Simulation summary

At the GGA-PBEsol level, GaCsOSe (Pmm2) (pressure: 4 GPa) shows a density of states within about 0.2 eV of the Fermi level of 0.229 states/eV per atom and a mean Fermi velocity of 3.718 10⁵ m/s. At the r²SCAN level, AuPb2Sn2 (Ccc2) (+2% biaxial strain in the (001) plane) shows a volume of 27.8 Å³ per atom. At the PBE+D3(BJ) level, Zn3Cs2N2Se (P6/mmm) (remark: doubtful: it includes the strain energy of another functional's geometry) shows a formation energy of -0.11 eV per atom. According to PET-MAD-S 1.6+D3(BJ) (machine-learned potential), TaBiCs4H12 (P-3m1) has a volume of 18.4 Å³ per atom. At the GGA-PBEsol level, Pt2Co2SiTi3 (Pm) shows a density of 10.24 g/cm³, a mean distance to the nearest neighbour of 2.389 Å, a lattice constant a of 4.934 Å, a lattice constant b of 4.195 Å, a lattice constant c of 5.371 Å and a β of the conventional cell of 97.57 °. At the rigid-ion Morse (force field) level, Ti2SrBaO6 (I4mm) (biaxially strained by -1.2% in the (001) plane) (remark: doubtful) shows a volume of 12.3 Å³ per atom. At the GGA-PBEsol level, SnCs2F6 (P-3m1) shows a computed band gap of 5.51 eV. According to PBE+D3, RbAsF6 (R-3) (remark: doubtful: this method may have relaxed the cell to another structure than the given one) has an electron effective mass of 1.09 electron masses. At the PET-OMat-S (machine-learned potential) level, ordered Hf0.5Ti0.5O2 (Pc) (biaxially strained by +1% in the (001) plane) shows an energy relative to the unstrained cell of 2.068 meV/atom and a mean in-plane stress, positive in tension of 2.798 GPa. According to MACE-MPA-0 (machine-learned potential), BiSbO4 (P-4m2) has a volume of 13.0 Å³ per atom. When BiSbO4 (C2/c) is measured, the volume is 12.86 Å³/atom (293 K, diffraction). At the r²SCAN level, SiO2 (P6222) (+1% uniaxial strain along [1-100]) (remark: doubtful) shows a hole mass (harmonic mean over directions) of 2.436 m_e. At the PET-OMat-S (machine-learned potential) level, In5B2P4As3 (R3m) shows a lowest optical phonon at the zone centre (negative if imaginary) of 28.13 cm⁻¹. At the GGA-PBEsol level, a freestanding sheet of ordered In0.5Ga0.5S (uniaxial ΔL/L_0 = +1.5% along the in-plane direction orthogonal to a shortest lattice vector) (remark: doubtful) shows an electron affinity of 4.33 eV. At the r²SCAN level, YPb2TaO6 (P4/mmm) shows a computed band gap of 2.10 eV. According to GGA-PBE, Mn4LaPrSi4 (P4/mmm) has a volume of 16.9 Å³ per atom. At the GGA-PBEsol level, PbSc2NbO6 (R32) shows a density of states at the Fermi level of 0.595 states/eV per atom. According to GGA-PBEsol, Nb2FeCo3 (P63/mmc) has a density of states within about 0.4 eV of the Fermi level of 1.355 states/eV per atom, a spin polarisation near the Fermi level of -1.37 % and a largest spin moment on one atom of 1.290 μB. At the GFN1-xTB (tight binding) level, Si-II (uniaxially strained by -2.4% along [110]) (remark: without LO-TO splitting) shows a highest zone-center phonon of 319 cm⁻¹. When unstrained Si (diamond, Fd-3m) is measured, the highest zone-centre phonon is 520.2 cm⁻¹ (single crystal, 298 K, Raman scattering). At the GW (G0W0@PBE) level, RuSi (F-43m) shows a computed smallest direct gap of 0.660 eV. When RuSi (P213) is measured, the band gap is 0.31 eV (activated resistivity). According to PET-OMat-S (machine-learned potential), Mg2Cd2S3Te (P3m1) has a bulk modulus of 46 GPa. According to SevenNet-0 (machine-learned potential), Cr2Ti4CN (P-3m1) has an elastic constant C11 of 262.1 GPa, an elastic constant C12 of 147.1 GPa, an elastic constant C13 of 116.2 GPa, an elastic constant C33 of 278.5 GPa and an elastic constant C44 of -4.51 GPa. At the GGA-PBEsol level, monoclinic HfO2 (P21/c) (+1.5% biaxial strain in the (001) plane, other dimensions held) shows an electron effective mass of 1.35 electron masses. At the PBE+D3(BJ) level, Janus SnSSe (uniaxially strained by +1.2% along [11-20]) (remark: doubtful) shows a mean electronic relative permittivity of 10.38 and a long-wavelength refractive index (mean over directions) of 3.222. According to SevenNet-0 (machine-learned potential), a freestanding sheet of HfSSe (uniaxial ε = -0.8% along the shortest lattice translation) has an energy relative to the unstrained cell of 0.432 meV/atom and a uniaxial stress, positive in tension of -0.439 N/m. According to HSE06, ordered Si0.5Ge0.5O2 (P-421m) has a computed smallest direct gap of 4.605 eV. According to rev-vdW-DF2, Bi2O2S (R3m) has a density of 8.287 g/cm³, a mean distance to the nearest neighbour of 2.490 Å, a lattice constant a of 3.765 Å, a lattice constant c of 23.60 Å and a mean distance from the S site to its 3 nearest neighbours of 2.712 Å. According to AM05, Sb2O3 (P-3m1) (remark: doubtful: the cell is unstable against strain in DFT) has a bulk modulus of 128 GPa. Measurements on Sb2O3 (Pccn) find a bulk modulus of 27 GPa (powder, high-pressure X-ray diffraction). At the GGA-PBEsol level, Zn3InGaO6 (R3m) shows a hole mass (harmonic mean over directions) of 0.907 m_e. According to MACE-MPA-0 (machine-learned potential), AgK5S3 (P-62m) (biaxially strained by +3% in the (0001) plane) has an energy relative to the unstrained cell of 9.430 meV/atom and a mean in-plane stress, positive in tension of 1.333 GPa. At the PET-OMat-S (machine-learned potential) level, CrTa2C3 (P-3m1) shows a volume of 10.4 Å³ per atom. According to PET-OMat-S (machine-learned potential), PdPtK4C4 (P-3m1) has a formation energy of -0.10 eV per atom. At the GGA-PBE level, HfSnS2Se2 (P-3m1) (remark: doubtful: it includes the strain energy of another functional's geometry) shows a formation energy of -0.84 eV per atom.